Task: estimate the DFT (LDA) result for TaSiC$_2$ (space group #122) (remark: doubtful: it includes the strain energy of another functional's geometry).
Answer: enthalpy of formation 0.2 eV/atom

Q: What does DFT-PBE give for Ti2Ni2SiGe (space group R3m) (2 + 2 superlattice)?
A: The mean atomic volume is 15 Å3/atom.

Task: estimate the DFT-PBE result for Al$_2$GaInP$_4$ (space group #115) ((2+2) SL) (remark: doubtful).
Answer: conduction-band effective mass 0.31 m_e

Q: What does rVV10 give for a sheet of Bi2Te2S (two layers, turned 180°, Te over Te)?
A: The electron affinity (EA) is 4.6 eV.

Task: estimate the DFT-PBEsol result for Ta2Ti2Si3Ge (space group Pmm2) (2 + 2 superlattice).
Answer: mean atomic volume 15 Å3/atom

Q: What does PET-MAD-S 1.6 (machine-learned potential) give for Cs2Cd2Br3Cl3 (space group R-3m) (2 + 2 superlattice)?
A: The mean atomic volume is 31 Å3/atom.

Q: What does DFT-PBE give for Ba$_3$PBi (space group #194)?
A: The theoretical density is 5.071 g/cm^3, the ⟨d$_{NN}$⟩ is 3.249 Å, the length of lattice vector a is 8.171 Å, the lattice parameter c is 7.385 Å and the average nearest-neighbor distance around P (CN = 6) is 3.039 Å.

Q: What does DFT-r2SCAN give for ScBiO$_3$ (space group #161) (remark: doubtful: it includes the strain energy of another functional's geometry)?
A: The enthalpy of formation is -2.6 eV/atom.

Task: estimate the DFT-PBE result for Ta$_2$AgKO$_6$ (space group #123) ((1+1) SL).
Answer: mean atomic volume 13 Å3/atom

Task: estimate the RPBE result for Ge$_2$SnSiO$_8$ (space group #1) ((1+1) SL).
Answer: conduction-band effective mass 0.59 m_e

Q: What does SCAN give for a sheet of WTe2 (two layers, parallel, Te over Te)?
A: The ionization potential is 4.8 eV.

Task: estimate the DFT-HSE06 result for PtMnTe$_2$ (space group #51).
Answer: theoretical bandgap 0.0 eV

Q: What does DFT-PBEsol give for Lu2PBi (space group R-3m)?
A: The enthalpy of formation is -1.1 eV/atom.

Task: estimate the PBE+D3(BJ) result for a sheet of SnS2.
Answer: enthalpy of formation -0.5 eV/atom

Task: estimate the Stillinger-Weber (force field) result for Cd4Zn2Se3S3 (space group Pm) (1 + 1 superlattice).
Answer: isotropic shear modulus μ (Hill approximation) 36.02 GPa and Young's modulus (Voigt–Reuss–Hill average) 91.24 GPa

Q: What does DFT-PBEsol give for AlGaSbAs (space group #8) ((2+2) SL)?
A: The average nearest-neighbor distance around As (CN = 4) is 2.483 Å and the average nearest-neighbor distance around Sb (CN = 4) is 2.639 Å.

Task: estimate the r²SCAN+D4 result for In$_4$N$_2$SbAs (space group #25) ((2+2) SL) (remark: doubtful: it includes the strain energy of another functional's geometry).
Answer: enthalpy of formation 0.1 eV/atom

Q: What does PET-OMat-S (machine-learned potential) give for Sn$_2$Cs$_2$IBr$_4$Cl (space group #123) ((2+2) SL)?
A: The enthalpy of formation is -1.4 eV/atom.

Q: What does MACE-MPA-0+D3(BJ) (machine-learned potential) give for SrTiO3 (space group P4mm)?
A: The mean atomic volume is 12 Å3/atom.
In the lab, SrTiO3 (Pm-3m) shows a volume of 11.91 Å³/atom (diffraction).

Q: What does DFT-PBEsol give for ordered NiGe$_{0.5}$Si$_{0.5}$ (space group #25)?
A: The DOS near E$_F$ (about ±0.4 eV) is 0.318 states/eV per atom.

Task: estimate the PET-OMAD-S+D3(BJ) (machine-learned potential) result for ZnMgSi$_2$S$_6$ (space group #1) ((1+1) SL).
Answer: bulk modulus B$_0$ 37 GPa

Task: estimate the PW91 result for Li2TaNbN2Cl2 (space group P-6m2) (1 + 1 superlattice) (remark: doubtful).
Answer: DOS near E$_F$ (about ±0.4 eV) 0.421 states/eV per atom

Q: What does DFT-PBEsol give for W$_2$NbTaC$_2$N$_2$ (space group #6) ((2+2) SL)?
A: The DOS near E$_F$ (about ±0.4 eV) is 0.135 states/eV per atom.

Task: estimate the PBEsol+D3(BJ) result for a two-dimensional structure of CaCl$_2$ (180°-twisted bilayer, Cl-on-Cl stacking).
Answer: adhesion energy between the two layers 0.168 J m-2